Simulation summary

AgIn<sub>2</sub>LaBi<sub>2</sub> (space group P-3m1, #164)
functional: WC
near-Fermi-level density of states (DOS, window half-width ≈ 0.2 eV): 0.574 states/eV per atom

Ca2Ta2O7 (space group C2/m)
functional: r2SCAN
computed E<sub>g</sub>^dir: 5.225 eV

ZnPb<sub>4</sub>SeTe<sub>4</sub> (space group Imm2, #44)
functional: MS1
remark: doubtful: it includes the strain energy of another functional's geometry
E<sub>f</sub>: -0.21 eV atom⁻¹

BaSc<sub>2</sub>Te<sub>4</sub>O<sub>12</sub> (space group P-1, #2), -2.4% uniaxial deformation along [100]
functional: sX-LDA
strong optical absorption onset E<sub>onset</sub> at 10 μm⁻¹: 4.819 eV
R at 589 nm: 10.73 %
n(589 nm): 1.974
extinction coefficient at 589 nm: 0.000
n(193 nm): 2.351
extinction coefficient at 193 nm: 0.881

GeSeTe, atomically thin sheet, +1% equibiaxial in-plane strain
functional: vdW-DF-cx
near-Fermi-level density of states (DOS, window half-width ≈ 0.2 eV): 0.588 states/eV per atom
E(ε) − E(0): 2.359 meV atom⁻¹
avg. in-plane σ<sub>2D</sub> (tension > 0): 0.859 N/m

isoferroplatinum (FePt<sub>3</sub>), under biaxial strain of +1.6% in the (001) plane
functional: r2SCAN
remark: not the ground state
computed E<sub>gap</sub>: 0.00 eV

NbAs<sub>2</sub> (space group C2/m, #12), under biaxial strain of -2% in the (100) plane
functional: SOGGA
E(ε) − E(0): 12.52 meV atom⁻¹
half-trace of the in-plane stress tensor (compression negative): -5.679 GPa

Li<sub>2</sub>TaNbO<sub>6</sub> (space group Imm2, #44)
functional: HSE06
computed E<sub>gap</sub>: 4.13 eV

AlB2-type HfB2 (space group P6/mmm)
functional: MACE-MPA-0 (machine-learned potential)
volume per atom: 10.0 Å³ per atom
experiment: volume = 9.90 Å³/atom (diffraction)

Fe2AuPdNi4 (space group P4/mmm)
functional: PBEsol
net magnetic moment μ: 1.11 μ_B/atom

Si<sub>4</sub>C<sub>3</sub>Ge (space group Pm, #6), strained +2.4% in shear between [100] and [010]
functional: PET-OMat-S (machine-learned potential)
E(ε) − E(0): 2.119 meV atom⁻¹
shearing stress: 2.236 GPa

La2Ni4GaSi3 (space group P-4m2)
functional: MACE-MPA-0 (machine-learned potential)
remark: without LO-TO splitting
ω<sub>max</sub>(Γ): 285 cm⁻¹

CaCoSn (space group P4/nmm, #129)
functional: PBEsol+SOC
near-Fermi-level density of states (DOS, window half-width ≈ 0.2 eV): 0.758 states/eV per atom
maximum site-projected spin moment: 0.563 Bohr magnetons
largest single-atom μ<sub>orb</sub> (magnitude): 0.039 Bohr magnetons

Zr<sub>4</sub>CoSi<sub>4</sub> (space group C2/m, #12)
functional: OFR2
near-Fermi-level density of states (DOS, window half-width ≈ 0.2 eV): 0.402 states/eV per atom

TaRhCu4 (space group F-43m)
functional: optB88-vdW
lowest zone-center optical phonon frequency (negative if imaginary): 99.89 cm⁻¹

Fe<sub>3</sub>Co<sub>2</sub> (space group P-3m1, #164), under biaxial strain of -1.5% in the (0001) plane
functional: PBEsol+DMFT
maximum dynamically screened moment of a d shell in the paramagnetic state: 2.305 Bohr magnetons
largest unscreened (instantaneous) d-shell local moment: 2.606 Bohr magnetons

Ta<sub>2</sub>TiMoSi<sub>4</sub> (space group Pmm2, #25), -1% uniaxial deformation along [010]
functional: r2SCAN
cell length a: 3.003 Å
lattice constant b: 7.833 Å
unit-cell edge length c: 5.200 Å
density: 8.389 g cm⁻³
average nearest-neighbor distance ⟨d<sub>NN</sub>⟩: 2.579 Å
shortest center-to-vertex distance in the Mo coordination polyhedron: 2.546 Å

Ti<sub>4</sub>VIn<sub>3</sub> (space group I4/mmm, #139), +3% uniaxial deformation along [100]
functional: r2SCAN
unit-cell edge length c: 13.19 Å
density: 6.751 g cm⁻³
average nearest-neighbor distance ⟨d<sub>NN</sub>⟩: 2.803 Å
shortest center-to-vertex distance in the Ti coordination polyhedron: 2.781 Å
maximum first-shell bond length around titanium: 3.308 Å
avg. transverse strain ε<sub>T</sub>: -0.999 %

Cs2TlRhCl6 (space group Fm-3m)
functional: LDA
lowest zone-center optical phonon frequency (negative if imaginary): 40.45 cm⁻¹

MgPb<sub>3</sub>Se<sub>2</sub>Te<sub>2</sub> (space group Cmm2, #35)
functional: GW (G₀W₀@HSE06)
computed E<sub>gap</sub>: 1.25 eV

ReSnTeS2Se (space group Cm), +1.5% biaxial strain in the (010) plane
functional: HISS
near-Fermi-level density of states (DOS, window half-width ≈ 0.4 eV): 0.262 states/eV per atom

CdClI (space group Cm, #8), Cm ordering, 50% unlike pairs
functional: MACE-MPA-0+D3(BJ) (machine-learned potential)
volume per atom: 30.1 Å³ per atom

NaFeO6I (space group P312), at 5 GPa
functional: PBEsol+U
maximum site-projected spin moment: 3.496 Bohr magnetons

ScHfZr<sub>6</sub> (space group P-6m2, #187)
functional: PET-OMat-S (machine-learned potential)
remark: without LO-TO splitting
ω<sub>max</sub>(Γ): 199 cm⁻¹